| Compound | Space group | Case | Theory | Calculated direct band gap [eV] | expt. |
|---|---|---|---|---|---|
| monoclinic Al3 Ga5 N8 | Cm, #8 | -1% uniaxial strain parallel to [001] | DFT (PBE) | 2.698 | - |
| fluorite zirconia | - | - | GW (G0W0@PBEsol) | 5.108 | ZrO2 (monoclinic, P21/c): smallest direct gap 5.3 eV (electron energy loss spectroscopy) |
| monoclinic Bi4 S1 Se2 Te3 | Pm, #6 | under uniaxial strain of -3% in the [001] direction, other dimensions fixed | HSE06@PBE | 0.940 | - |
| MgLa2TiO6 | P21/c | +0.75% shear strain between [010] and [100] | DFT (PBE) | 3.301 | - |
| hexagonal SnO₂ (tin dioxide) | P6₂22, #180 | - | HSE06@PBE | 3.544 | SnO2 (P42/mnm): band gap 3.6 eV (n-type) |
| hexagonal Se1 Te1 W1 | P6̄m2, #187 | - | HSE06@PBE | 1.085 | - |
| wurtzite SiGe | P63mc | - | DFT-LDA | 0.433 | - |
| Al3P2As | P3m1 | - | HSE06@PBE | 2.545 | - |